Compound, Symmetry, Case, Theory, Remark, Result, observed
CsI, "Pm-3m, No. 221", same cell size and shape as CsBr, PBE+D3(BJ), -, mean electronic relative permittivity 3.656; long-wavelength refractive index (mean over directions) 1.912; birefringence (extraordinary less ordinary index) 0.000, "unstrained CsI (CsCl type, Pm-3m): electronic permittivity 3.03; unstrained CsI (Pm-3m): refractive index 1.8 (298 K, Tl-activated)"
Mo3NbC2N2, "P3m1, No. 156", biaxially strained by +1.2% in the (0001) plane, r2SCAN+D3(BJ), -, "density of states within about 0.2 eV of the Fermi level 0.277 states/eV per atom; energy relative to the unstrained cell 6.503 meV/atom; mean in-plane stress, positive in tension 8.199 GPa", -
Li5SbO5, "C2/m, No. 12", -, SevenNet-l3i5 (machine-learned potential), without LO-TO splitting, top optical phonon 674 cm-1, -
Bi2Mg2Ca, "P-3m1, No. 164", -, GW (G0W0 from PBE), -, calculated smallest direct gap 1.109 eV, -
ZrRuCo5Ge6, Cmm2, -, SCAN, -, density of states within about 0.4 eV of the Fermi level 0.610 states/eV per atom, -
CoAg2F4, "Pbam, No. 55", -, PBE+U, -, energy of formation -1.7 eV/atom, -
NiCoMn, "P3m1, No. 156", -, PBE, -, energy of formation 0.1 eV/atom, -
In2PtLi, "Fm-3m, No. 225", -, r²SCAN, -, volume 18 Å³/atom, -
LaAl2, Fd-3m, on the lattice of CaAl2, PBEsol, -, calculated band gap 0.0 eV, "unstrained LaAl2 (Fd-3m): band gap 0 eV (a metal, no gap)"
AlGaInSb3, "Cm, No. 8", "initial space group Cm, form 2", PBEsol, -, shortest distance from Ga to another atom 2.646 Å, -
hexagonal diamond Si, P63/mmc, +1.6% uniaxial strain along [0001], GW (G0W0 from LDA), -, calculated band gap 1.1 eV, "unstrained Si (4-layer polytype, P63/mmc): band gap 1.2 eV (optical transmission)"
Al6Cu3Mn2Re, "C2/m, No. 12", -, PET-OMat-S (machine-learned potential), without LO-TO splitting, top optical phonon 336 cm-1, -
AuSe3, P4/mmm, -, PBE+D3(BJ), -, energy of formation 0.1 eV/atom, -
ordered W0.75Mo0.25B2, "P3m1, No. 156", -, PBE, -, lattice constant a 3.016 Å; lattice constant c 14.04 Å; density 11.02 g/cm³; mean distance to the nearest neighbour 1.939 Å; shortest distance from W to its first shell of neighbours 2.216 Å; longest distance from W to its first shell of neighbours 2.375 Å, -
NiRu, "P4/mmm, No. 123", +3% [001]/[100] shear strain, r²SCAN, without LO-TO splitting, top optical phonon 246 cm-1, -
FeMo3N4, "P2/m, No. 10", "+3% strain along the [010] axis, no transverse cell relaxation", RPBE, -, net moment 0.4 μB/atom, -
TiS2, "P-3m1, No. 164", -, LDA, -, density of states within about 0.2 eV of the Fermi level 0.220 states/eV per atom; mean Fermi velocity 3.930 10⁵ m/s, -
Al3AsSb2, "Imm2, No. 44", biaxially strained by -3% in the (001) plane, PBE, -, longest distance from Sb to its first shell of neighbours 2.665 Å; strain normal to the (001) plane 2.784 %, -
Ge4SnSe5, R-3m, -, MACE-MPA-0 (machine-learned potential), without LO-TO splitting, top optical phonon 184 cm-1, -
ordered Hf0.25Zr0.75S2, "Pmm2, No. 25", -, PBE, -, energy of formation -1.3 eV/atom, -
Li4Fe4As3Bi, "P4mm, No. 99", in the ferromagnetic phase, AM05, -, energy of formation -0.2 eV/atom, -
ordered Ti0.5Zr0.5O2, "Pmmn, No. 59", same cell size and shape as HfZrO4, LDA, doubtful, mean electron mass 0.87 m_e, -
ferroelectric orthorhombic ZrO2, -, -, optB86b-vdW, doubtful: it includes the strain energy of another functional's geometry, energy of formation -3.7 eV/atom, "ZrO2 (monoclinic, P21/c): formation enthalpy -1080 kJ/mol, or -3.73 eV/atom (298 K)"
BeCaO2, I-42d, -, MACE-MPA-0 (machine-learned potential), -, energy of formation -2.8 eV/atom, -
Sr2NCl, "R-3m, No. 166", biaxially strained by -4.5% in the (0001) plane, PBE, -, lowest optical phonon at the zone centre (negative if imaginary) 106.6 cm⁻¹, -
Ca4SbBiO, I4mm, -, PBE, -, hole mass (harmonic mean over directions) 0.225 m_e; shear modulus (Hill average) 29.39 GPa; Young's modulus (Hill average) 71.68 GPa; elastic constant C11 94.10 GPa; elastic constant C12 24.87 GPa, -
In3PAs2, "I-4m2, No. 119", -, GFN1-xTB (tight binding), -, elastic constant C44 20.66 GPa; Poisson's ratio (Hill average) 0.371; Vickers hardness (empirical estimate) 2.447 GPa; longitudinal speed of sound in a polycrystal 3.865 km/s; transverse speed of sound in a polycrystal 1.752 km/s; elastic Debye temperature 194.8 K, -
ordered GaTe0.125Se0.875, "P3m1, No. 156", +1.5% uniaxial strain parallel to [11-20], PET-OMat-S+D3(BJ) (machine-learned potential), -, "energy relative to the unstrained cell 1.306 meV/atom; uniaxial stress, positive in tension 1.119 GPa", -
1T-MnTe2, "P-3m1, No. 164", -, rev-vdW-DF2, -, energy of formation -0.2 eV/atom, MnTe2 (Pa-3): formation enthalpy -30 kcal/mol (298 K)
GaBNAs, "Pmm2, No. 25", -, PBEsol, -, density of states within about 0.2 eV of the Fermi level 0.360 states/eV per atom; mean Fermi velocity 5.759 10⁵ m/s, -
rhombohedral FeBiO3, -, at 20 gigapascals, PBEsol+U, -, mean electron mass 0.83 m_e, -
GaLuO3, "R3c, No. 161", -, PBE, without LO-TO splitting, top optical phonon 611 cm-1, -